First-principles data

Task: estimate the DFT-PBEsol result for IrPdCuGa (space group F-43m) (-2% biaxial strain in the (001) plane).
Answer: V/N 13 Å^3/atom

Task: estimate the PET-OMAD-S (machine-learned potential) result for CrB-type YSi (space group Cmcm).
Answer: V/N 21 Å^3/atom

Task: estimate the PET-OMat-S (machine-learned potential) result for Zn3CoN (space group P4/mmm).
Answer: V/N 13 Å^3/atom

Task: estimate the DFT (LDA) result for Mo.
Answer: V/N 15 Å^3/atom
In the lab, it shows a volume of 15.59 Å³/atom (diffraction).

Task: estimate the DFT-r2SCAN result for TiZr2Mg (space group P4/mmm).
Answer: V/N 22 Å^3/atom

Task: estimate the DFT-r2SCAN result for half-Heusler HfRhAs (space group F-43m).
Answer: V/N 18 Å^3/atom

Q: What does DFT-PBEsol give for Al2TiSi (space group I4/mmm)?
A: The V/N is 15 Å^3/atom.

Task: estimate the SevenNet-0 (machine-learned potential) result for AlB2N3 (space group I-4m2) (biaxial ε∥ = +2.25%, (110) plane).
Answer: V/N 8 Å^3/atom